Within DFT-PBEsol, CaAl2Te4 (space group P4/nbm) is found to have an elastic stiffness constant C13 of 16.26 GPa, an elastic stiffness constant C33 of 83.96 GPa, an elastic stiffness constant C44 of 19.08 GPa, a Poisson's ratio from the Hill-averaged bulk and shear moduli of 0.264, a longitudinal sound speed in the polycrystalline material of 3.358 km s⁻¹ and a transverse wave speed cT in a polycrystalline solid of 1.902 km s⁻¹.
cubic CdF2 was studied in PET-MAD-S 1.6 (machine-learned potential), where its average volume per atom equals 13.0 Å3/atom. As measured, it has a volume of 13.03 Å³/atom (diffraction).
Within DFT-r2SCAN, SnSiS2Se2 (space group C2) is found to have a ΔEf of -0.53 eV per atom.
Within DFT-PBEsol, TiNb2MoN4 (space group P3m1) is found to have a theoretical band gap Eg of 0.00 eV.
Within PET-OMAD-S (machine-learned potential), WIr (space group I41/amd) is found to have an average volume per atom of 14.8 Å3/atom. Experiment gives WIr (Pmma) a volume of 14.78 Å³/atom (diffraction).
LaLuSe3 (space group Pnma) was studied in MACE-MPA-0 (machine-learned potential), where its Hill shear modulus equals 25.14 GPa, its VRH Young's modulus equals 65.44 GPa, its Poisson's ratio from the Hill-averaged bulk and shear moduli equals 0.302, its longitudinal sound speed in the polycrystalline material equals 3.652 km s⁻¹, its transverse wave speed cT in a polycrystalline solid equals 1.946 km s⁻¹ and its Debye characteristic temperature from elastic data equals 214.3 K.
Within DFT-r2SCAN, Rb3Na2I5 (space group Immm) is found to have a maximum zone-centre vibrational frequency of the computational cell of 168.0 1/cm.
WAs2 (space group P-6m2) was studied in DFT-HSE06, where its elastic stiffness constant C44 equals 66.97 GPa, its Poisson's ratio from the Hill-averaged bulk and shear moduli equals 0.277, its longitudinal sound speed in the polycrystalline material equals 4.705 km s⁻¹, its transverse wave speed cT in a polycrystalline solid equals 2.612 km s⁻¹ and its Debye characteristic temperature from elastic data equals 325.7 K.
BeMg3Te4 (space group Cm) (-0.5% uniaxial strain along [010]) was studied in SCAN+rVV10, where its average volume per atom equals 30.3 Å3/atom.
Within DFT-HSE06, HfO2 (space group Pmn21) (+1.12% shear strain between [100] and [010]) is found to have a theoretical direct gap Eg,dir of 5.785 eV. Experimentally, unstrained HfO2 (monoclinic, P21/c) has a smallest direct gap of 5.61 eV (powder, 300 K, diffuse reflectance).
AsP (space group P-3m1) was studied in vdW-DF-C09 (remark: doubtful: it relaxed to a cell whose proportions differ from the given one's by over 8%), where its mean density of states in a window of roughly ±0.2 eV centred on EF equals 0.165 states/eV per atom and its mean magnitude of the group velocity on the Fermi surface equals 7.656 10⁵ m/s.
Within DFT-PBEsol, AgCuGa2Te2S2 (space group C2) is found to have a transverse wave speed cT in a polycrystalline solid of 2.059 km s⁻¹ and a Debye characteristic temperature from elastic data of 240.1 K.
MoVC (space group P21/m) was studied in DFT-HSE06, where its theoretical band gap Eg equals 0.00 eV. In the lab, MoVC (hexagonal) shows a band gap of 0 eV (a metal, no gap).
ordered Sn0.25Si0.25Ge0.5 (space group P3m1) was studied in MS2, where its mean density of states in a window of roughly ±0.2 eV centred on EF equals 0.040 states/eV per atom.
CuAu-ordered AgInSe2 (space group P-4m2) was studied in PET-MAD-S 1.6 (machine-learned potential), where its lowest ω_opt(Γ) (< 0 if imaginary) equals 33.80 1/cm, its lattice thermal conductivity at 300 K, averaged over x, y and z equals 1.185 W/(m K), its κL (⊥ c, 300 K) equals 1.282 W/(m K), its lattice thermal conductivity in the c direction at 300 K equals 0.989 W/(m K) and its Tr(κL)/3 at 300 K with zero isotopic mass variance equals 1.188 W/(m K). Experiment gives AgInSe2 (I-42d) a thermal conductivity of 3 W/(m K) (298 K). Experiment gives AgInSe2 (chalcopyrite, I-42d) a thermal conductivity of 3 W/(m K) (300 K).
Within AM05, Sc2RuPd (space group P4/mmm) (remark: doubtful) is found to have a mean density of states in a window of roughly ±0.2 eV centred on EF of 0.309 states/eV per atom.